DFT results

## Sn2SiGe2 in C2/m, (010) surface, 5.7 Å film
r2SCAN results
calculated band gap: 0.0 eV

## Fe3Sn in P63/mmc
r2SCAN results
total magnetic moment per atom: 1.9 μB/atom
experimental value: saturation moment per atom 1.7 μB (single crystal, 2 K, SQUID magnetometry)

## Ti3Ni4 in R-3
vdW-DF2 results
DOS within ~0.4 eV of EF: 0.931 states/eV per atom

## TaMoS3Se in Pmc2_1, no. 26
HSE06+D3(BJ) results
calculated band gap: 0.0 eV